Computed values

MACE-MPA-0 (machine-learned potential) predicts that TaBi2SbO8 (Cmmm, no. 65) has a V/N of 15 Å³ per atom.
SevenNet-l3i5 (machine-learned potential) predicts that PdFeMn2 (P4/mmm, no. 123) has a V/N of 14 Å³ per atom.
CHGNet 0.3.0 (machine-learned potential) predicts that TaWTiN3 (Cm) (+0.5% uniaxial strain along [010]) has a V/N of 10 Å³ per atom.
PET-OMat-S (machine-learned potential) gives Cd5STe4 (R3m, no. 160) (-0.8% axial strain in the [11-20] direction) a V/N of 34 Å³ per atom.
GFN1-xTB (tight binding) predicts that SnSi4C5 (R3m, no. 160) ((10-10) in-plane biaxial strain of +2%) has a V/N of 12 Å³ per atom.
PBE+D3(BJ) predicts that HfSeTe (P2/m, no. 10) (-2.4% axial strain in the [100] direction) has a V/N of 26 Å³ per atom.
PBE+D3 predicts that GaAuTe2 (R-3m, no. 166) (external pressure of 4 GPa) has a V/N of 23 Å³ per atom.
SevenNet-0 (machine-learned potential) gives CrNbTa2N4 (P3m1, no. 156) a V/N of 12 Å³ per atom.
DFT (PBE) predicts that Zn2AgPt2Gd (Imm2, no. 44) ((001) in-plane biaxial strain of +1.2%) has a V/N of 18 Å³ per atom.
DFT (PBEsol) gives ZrSi3O8 (P3, no. 143) (external pressure of 1.5 GPa) a V/N of 17 Å³ per atom.
DFT-LDA gives Ge2STe (P4/nmm, no. 129) (external pressure of 3 GPa) a V/N of 21 Å³ per atom.
optB88-vdW predicts that SnP3 (R-3m) (+4.5% uniaxial strain along [0001]) has a V/N of 22 Å³ per atom. Measurements on unstrained SnP3 (R-3m) find a volume of 20.65 Å³/atom (diffraction).